Calculated properties

crystal & space group & system & method & remark & result & measured \\
\hline
GeSi$_{11}$C$_{2}$ & Cm, monoclinic & - & optB88-vdW & - & density of electronic states g(E) within roughly 0.4 eV on either side of the Fermi level 0.053 states/eV per atom & - \\
Sr$_{2}$MgIr$_{3}$Sb$_{4}$ & C222, orthorhombic & - & r2SCAN+rVV10 & - & density of electronic states g(E) within roughly 0.4 eV on either side of the Fermi level 0.478 states/eV per atom & - \\
MgCo$_{2}$Sn & P4/mmm, tetragonal & Sb atom occupying a Sn lattice site (Sb$_{Sn}$), 1 of 8 replaced & r2SCAN meta-GGA & - & a-axis lattice constant 4.170 angstrom; lattice parameter c 3.180 angstrom; ⟨d⟩ from the doped site to its 14 NNs 2.787 angstrom; relative change in volume per atom -0.051 % & - \\
NbCu$_{2}$Zn$_{3}$ & P4/mmm, tetragonal & Cd atom occupying a Zn lattice site (Cd$_{Zn}$) (14-fold site), 1 of 12 replaced & HSE06 hybrid DFT & - & density of electronic states g(E) within roughly 0.4 eV on either side of the Fermi level 0.287 states/eV per atom & - \\
Y$_{2}$Co$_{2}$Ga & P4/mbm, tetragonal & neutral interstitial Co (Co$_{i}$), 30-atom host supercell, chemical potentials taken from the elemental phases & HSE06 hybrid DFT & doubtful: it includes the strain energy of another functional's geometry & defect formation enthalpy ΔH$_{f}$ 1.3 eV & - \\
SrMgZn & P4/nmm, tetragonal & - & MACE-MPA-0 (machine-learned potential) & - & elastic constant C$_{44}$ 20.38 GPa; Poisson's ratio ν$_{H}$ in the Hill approximation 0.279; longitudinal acoustic velocity (polycrystalline average) 3.585 km/s; S-wave velocity of the polycrystalline material 1.983 km/s; Debye characteristic temperature from elastic data 216.2 K & - \\
FeNi$_{6}$ (10$\bar{1}$1) & R$\bar{3}$, rhombohedral & 4.1 Å thick film & DFT (PBEsol) & - & surface energy 2.8 J/m^2 & - \\
zirconium germanate & I4$_{1}$/amd, tetragonal & - & DFT (PBEsol) & without LO-TO splitting & highest phonon wavenumber at q = 0 (without LO–TO splitting) 882 1/cm & ZrGeO4 (I41/a): highest zone-centre phonon = 802 cm⁻¹ (powder, Raman spectroscopy) \\
MgCd$_{2}$STe$_{2}$ & P3m1, trigonal & In atom occupying a Cd lattice site (In$_{Cd}$) (next to 3 S and 1 Te), 1 of 8 replaced & MACE-MPA-0 (machine-learned potential) & - & substitution energy 0.6 eV & - \\
Ir$_{2}$Rh$_{7}$ & P$\bar{3}$1m, trigonal & - & PET-OMat-S (machine-learned potential) & - & cell volume per atom 14 Å³ per atom & - \\
SnSTe & I4$_{1}$md, tetragonal & Se atom occupying a Te lattice site (Se$_{Te}$), 1 of 8 replaced & HSE06 hybrid DFT & doubtful: this method may have relaxed the cell to another structure than the given one & density of electronic states g(E) within roughly 0.4 eV on either side of the Fermi level 0.154 states/eV per atom & - \\
rhombohedral Y2Fe17 & R-3m & neutral Y vacancy, 38-atom cell & r2SCAN meta-GGA & - & density of electronic states g(E) within roughly 0.4 eV on either side of the Fermi level 0.632 states/eV per atom; spin polarisation near the Fermi level -55.93 %; total spin magnetic moment of the cell 88.52 μ_B; largest atomic spin magnetic moment 2.998 μ_B & - \\
AlCu & - & (010) film, approximately 8 Å thick, indexed in the ordered unit cell, with Sn on the outermost Al sites & HISS & doubtful & E$_{vac}$ − E$_{F}$ 4.2 eV & - \\
vanadium ditelluride & R3m, rhombohedral & - & r2SCAN+D3(BJ) & - & density of electronic states g(E) within roughly 0.2 eV on either side of the Fermi level 0.221 states/eV per atom; average electron speed at the Fermi level 1.843 10⁵ m/s; spin polarisation near the Fermi level 73.28 %; largest atomic spin magnetic moment 1.249 μ_B & - \\
CoNiAs & F-43m & Mn substituting for Co, 1 in 8 & r2SCAN meta-GGA & - & density of electronic states g(E) within roughly 0.4 eV on either side of the Fermi level 0.596 states/eV per atom & - \\
Ca2Ni2Zn & Immm & - & r2SCAN+rVV10 & - & density of electronic states g(E) within roughly 0.2 eV on either side of the Fermi level 0.501 states/eV per atom & - \\